Calculated properties

Formula; Symmetry; System; Method; Remark; Net moment [μB per atom]; measured
Ca3CoIrO6; C2/c; -; DFT (r2SCAN); -; 0.36; -
MnSiCO; #8; -; revTPSS; -; 0.00; -
NiCoFe; #107; biaxial ε_∥ = -1%, (100) plane; DFT (r2SCAN); -; 1.78; unstrained Fe0.333Co0.333Ni0.333 (alloy, Fm-3m): saturation moment per atom = 1.702 μB (5 K, SQUID magnetometry)
TiNiLa2O6; #123; keeping the La2NiHfO6 lattice; DFT (PBEsol); -; 0.06; -
orthorhombic perovskite lanthanum chromite; -; opposite spins on successive (001) layers; hybrid DFT (HSE06); -; 0.00; -
PbSrRu2O6; Fm-3m; at 6 GPa; SCAN; doubtful; 0.40; -
Cu9Ni; #187; -; LAK; -; 0.04; -
CuMn3P2O9; #2; -; PBE+U; -; 0.00; -
Ir3NdB2; #191; +2.4% strain along the [11-20] axis, no transverse cell relaxation; DFT (PBEsol); -; 0.56; -
IrFeVGe; #216; -; SCAN; not the ground state; 0.50; -
orthorhombic yttrium chromite; -; +3.6% [100]/[001] shear strain; hybrid DFT (HSE06); not the ground state; 0.60; -
SnIn2CoAu4; #25; keeping the Au4AgIn2Sn lattice; DFT (PBEsol); -; 0.23; -
NbMnSe4; #187; -; DFT-LDA; -; 0.20; -
TaW2ReSe8; Pmm2; -; PBE+D3(BJ); -; 0.02; -
Ti2NbVO8; Pmmm; -1.5% biaxial strain in the (001) plane; DFT (PBE); -; 0.14; -
SnCoAu2; #187; -; DFT (PBE); not the ground state; 0.50; -
Cd2Ni3Co3N2; #47; -; DFT (PBEsol); -; 0.31; -
GdNaO2; #141; biaxial ε_∥ = +3%, (001) plane; LDA+U; -; 1.75; -
ReWS2Se2; #187; under 2 GPa; PBE+D3(BJ); -; 0.08; -
Nb2HfMnO8; #3; -; PBE+U; -; 0.00; -
CrHfN2; #187; -; DFT (PBE); -; 0.48; -
Mn2CoNiSb2; R3m; -1.6% biaxial strain in the (11-20) plane; DFT (PBE); -; 1.17; -
VMnTe4; #187; -; DFT-LDA; -; 0.57; -
SnReS2Se2; #156; -; DFT (r2SCAN); -; 0.37; -